According to GFN1-xTB (tight binding), a nanosheet of WMoS₄ (strained +2% along both in-plane axes) has a lowest zone-center optical phonon frequency (negative if imaginary) of 111.1 cm^-1.

At the LDA level, hexagonal close-packed Zn (+2% uniaxial deformation along [0001], cell otherwise fixed) (remark: doubtful) shows a mean magnitude of the group velocity on the Fermi surface of 14.56 10⁵ m/s.

According to MS2, Y2AlBN4 (space group Pm) has an electron effective mass of 0.52 mₑ.

According to PBE, a nanosheet of Ti₃SnS₈ has an average nearest-neighbor distance ⟨dNN⟩ of 2.459 Å, a thickness excluding van der Waals radii of 2.877 Å, a lattice constant a of 7.022 Å and an average of the 6 shortest interatomic distances from the Ti site of 2.450 Å.

At the MACE-MPA-0+D3(BJ) (machine-learned potential) level, tetragonal HfZr₃O₈ (space group P4̄m2) (under biaxial strain of +3% in the (001) plane) shows a volume of 12.0 A^3/atom.

According to LDA, tetragonal MnFeSe₂ (space group P4̄m2) has an electronic density of states near the Fermi level (within about 0.2 eV) of 0.884 states/eV per atom, a mean magnitude of the group velocity on the Fermi surface of 2.132 10⁵ m/s, a degree of spin polarisation around EF of -31.67 % and a maximum site-projected spin moment of 1.153 μB.

According to PBEsol, Nb6PtAl (space group Pm-3) has a volume of 16.9 A^3/atom.

According to r2SCAN, monoclinic AlTaO₄ (space group C2/m) (-0.75% [010] uniaxial strain) has a volume of 11.7 A^3/atom. Measurements on unstrained AlTaO4 (C2/m) find a volume of 11.73 Å³/atom (diffraction).

At the PET-OMat-S (machine-learned potential) level, tetragonal InGaN₂ (space group P4/mmm) shows a bulk modulus K of 172 GPa.

At the PBE level, cubic perovskite SrRuO₃ (remark: doubtful: it includes the strain energy of another functional's geometry) shows a relative energy vs. the Pnma polymorph of 14.15 meV atom⁻¹.

According to PBE, trigonal B₂NP (space group P3m1) has a ρ_calc of 3.124 g cm⁻³, an average nearest-neighbor distance ⟨dNN⟩ of 1.700 Å, a lattice constant a of 2.897 Å, a lattice parameter c of 4.871 Å and an average of the 4 shortest interatomic distances from the P site of 1.884 Å.

At the LDA level, tetragonal Zr₂AgCuSi₄ (space group P4̄m2) (+0.5% [110] uniaxial strain) shows an electronic density of states near the Fermi level (within about 0.2 eV) of 0.392 states/eV per atom, a total energy per atom referenced to zero strain of 0.344 meV atom⁻¹ and an applied uniaxial stress (σ > 0 for tension) of 1.269 GPa.

According to LAK, hexagonal Fe₇Ni (space group P6̄m2) (-3% [0001] uniaxial strain) has an electronic density of states near the Fermi level (within about 0.2 eV) of 0.828 states/eV per atom, a degree of spin polarisation around EF of -73.47 % and a maximum site-projected spin moment of 2.653 μB.

According to PBEsol, trigonal HgZn₇S₆Te₂ (space group P3m1) has a volume of 22.1 A^3/atom.

At the LDA level, cubic NiSe (space group Fm3̄m) shows a c33 of 171.3 GPa, a c44 of 75.19 GPa, a νH of 0.369, an aggregate compressional wave velocity VP of 4.998 km/s, an isotropic aggregate VS of 2.278 km/s and a θD^el of 315.0 K.

At the PBE level, orthorhombic Pb₂SSe (space group Imma) shows a ΔEf of -0.55 eV/atom.

According to PBEsol, orthorhombic Cd₂ReC₂ (space group Imm2) has a lattice constant a of 2.919 Å, a lattice parameter b of 8.571 Å, a lattice parameter c of 7.373 Å, a ρ_calc of 7.833 g cm⁻³ and an average nearest-neighbor distance ⟨dNN⟩ of 2.143 Å.

According to r2SCAN, Ag8Cu3Cr2O10 (space group Cm) has a maximum site-projected spin moment of 3.290 μB.

At the r2SCAN level, trigonal BaCd₂P₂ (space group P3̄m1) ((112̄0) biaxial strain, ε∥ = +1%, ε⊥ = 0) (remark: doubtful) shows an electron effective mass of 0.15 mₑ.

At the HSE06 level, cinnabar-type HgSe (space group P3121) shows a theoretical lowest direct bandgap of 1.112 eV. Experiment gives HgSe (F-43m) a band gap of 0.0 eV (zero-gap material).

According to PBE, trigonal Ge₅Si (space group P3m1) (under biaxial strain of +0.75% in the (112̄0) plane) has a lattice strain Δd/d0 of the (112̄0) planes of -0.297 %.

At the PET-OMat-S (machine-learned potential) level, trigonal BaMg₂Bi₂ (space group P3̄m1) shows a volume of 35.2 A^3/atom. As measured, it has a volume of 33.63 Å³/atom (diffraction).

At the WC level, cubic AlF₃ shows a theoretical band gap Eg of 7.43 eV. In the lab, AlF3 (R-3c) shows a band gap of 11.0 eV (approximate value).

At the r2SCAN level, chalcopyrite CdSnP₂ (space group I4̄2d) (cell parameters taken from CdSnAs₂) shows a theoretical lowest direct bandgap of 0.307 eV. When unstrained CdSnP2 (chalcopyrite, I-42d) is measured, the band gap is 1.17 eV (direct, lowest interband transition A).

According to PBEsol, monoclinic CoNiO₂ (space group C2/m) has a maximum site-projected spin moment of 2.241 μB.

According to revPBE, hexagonal ZrTiN₂ (space group P6̄m2) has an electronic density of states near the Fermi level (within about 0.2 eV) of 0.273 states/eV per atom.

According to PBEsol, L10 FeNi (under biaxial strain of -2% in the (001) plane) has a lattice strain Δd/d0 of the (001) planes of 1.978 %.

At the LDA level, trigonal W₄Se₅Te₃ (space group P3m1) (-1.5% [11̄00] uniaxial strain) (remark: doubtful) shows a reciprocal of the direction-averaged inverse hole effective mass of 1.074 mₑ.

At the revPBE level, a nanosheet of ZrSnSe₄ shows a ΔEf of -0.83 eV/atom.

At the rev-vdW-DF2 level, moschelite (HgI) (+1.5% [100] uniaxial strain) shows a volume of 36.0 A^3/atom. Experimentally, unstrained HgI (I4/mmm) has a volume of 34.92 Å³/atom (150 K, diffraction).

At the optB88-vdW level, cubic La₃Pt₃Bi₄ (space group I4̄3d) shows an electronic density of states near the Fermi level (within about 0.4 eV) of 0.797 states/eV per atom.

At the PW91+U level, Ti3VO8 (space group C2/m) (-1.5% biaxial strain in the (100) plane) shows a maximum site-projected spin moment of 0.958 μB.